First-principles data

r2SCAN+rVV10 gives hexagonal WMoTe4 (No. 187) a volume per atom of 25.8 A^3/atom.
r2SCAN+U predicts that ZnAlCrO4 (P-4m2) has a volume per atom of 9.9 A^3/atom.
r2SCAN+rVV10 gives tetragonal LiAuI2 (No. 111) a volume per atom of 32.7 A^3/atom.
r2SCAN meta-GGA predicts that monoclinic Li2Mn3B2O7 (No. 9) has a volume per atom of 9.5 A^3/atom.
r2SCAN+U predicts that Li2MnO3 (Cmc21) has a volume per atom of 8.3 A^3/atom. As measured, Li2MnO3 (C2/m) has a volume of 8.32 Å³/atom (diffraction).
r2SCAN meta-GGA predicts that NiSb2O4 (P42/mbc) has a volume per atom of 15.0 A^3/atom. In the lab, it shows a volume of 14.79 Å³/atom (diffraction).
r2SCAN meta-GGA predicts that trigonal FeCoAl (No. 164) has a volume per atom of 11.4 A^3/atom.
r2SCAN meta-GGA predicts that CuMn2TiO6 (P-1) has a volume per atom of 10.2 A^3/atom.
DFT (PBE) gives KAlSeS (Pna21) a volume per atom of 28.2 A^3/atom.
r2SCAN+rVV10 predicts that triclinic TaSbIF7 (No. 2) (no spin) has a volume per atom of 18.6 A^3/atom.
r2SCAN+rVV10 predicts that B20 PtAl (No. 198) has a volume per atom of 14.4 A^3/atom.
r2SCAN meta-GGA gives orthorhombic P2O5 (No. 43) a volume per atom of 12.7 A^3/atom. When it is measured, the volume is 12.45 Å³/atom (diffraction).